## LaNaGeSe4 [I222]
r2SCAN+rVV10 results
formation energy: -1.23 eV per atom

## sodium gallium silicide (NaGaSi2) [I-42d]
GGA-PBE results
formation energy: -0.02 eV per atom

## CaRh2Be2 intermetallic [I4/mmm]
r2SCAN meta-GGA results
formation energy: -0.38 eV per atom

## Hf2N2S [Immm]
r2SCAN meta-GGA results
formation energy: -1.95 eV per atom

## BeKB3N4 [Pmm2]
r2SCAN meta-GGA results
formation energy: -1.24 eV per atom

## sodium niobium nitride (NaNbN2) [R-3m]
HSE06 hybrid DFT results
formation energy: -0.84 eV per atom

## Ta5SnAs4 [I41]
r2SCAN+rVV10 results
formation energy: -0.40 eV per atom

## YSi3 [I4/mmm]
r2SCAN meta-GGA results
formation energy: -0.32 eV per atom

## TlZnMoO4(OH) [Pnma]
r2SCAN meta-GGA results
formation energy: -1.68 eV per atom

## CaMg2Au [Pnma]
r2SCAN meta-GGA results
formation energy: -0.52 eV per atom

## TmOCl [R-3m]
vdW-DF-cx results
formation energy: -3.33 eV per atom
experiment: formation enthalpy -990 kJ/mol (powder, average of published experimental values)

## Na2HfF6 [P-31m]
r2SCAN meta-GGA results
formation energy: -3.65 eV per atom

## YAu9 [P4/m]
r2SCAN meta-GGA results
formation energy: -0.29 eV per atom

## Ba4O3Te [Pmmm]
r2SCAN meta-GGA results
formation energy: -2.51 eV per atom

## ordered AcHgIn0.5Ga2.5 [P-4m2]
r2SCAN meta-GGA results
formation energy: -0.51 eV per atom

## ScIr2In intermetallic [Fm-3m]
GGA-PBEsol results
formation energy: -0.62 eV per atom

## BaCdO2 [Cmcm]
r2SCAN meta-GGA results
formation energy: -1.91 eV per atom

## lutetium zinc phosphide (Lu2Zn3P4) [P6_3/mmc]
r2SCAN meta-GGA results
formation energy: -0.95 eV per atom

## BaSi3 [P63/mmc]
GGA-PBE results
formation energy: -0.23 eV per atom

## neodymium zirconium oxide (Nd2Zr2O7) [Fd-3m]
r2SCAN meta-GGA results
formation energy: -3.75 eV per atom
experiment: formation enthalpy -967.24 kcal/mol (298 K)

## tantalum oxide (Ta2O5) [Cmmm]
r2SCAN+rVV10 results
formation energy: -3.10 eV per atom
experiment: Ta2O5 (phase not stated): formation enthalpy -489 kcal/mol (298 K)

## HgCu2SiS4 [I-4]
r2SCAN meta-GGA results
formation energy: -0.48 eV per atom

## ReGa2Al [P42/mnm]
r2SCAN meta-GGA results
formation energy: -0.08 eV per atom

## TaReO6 [P4]
r2SCAN meta-GGA results
formation energy: -2.27 eV per atom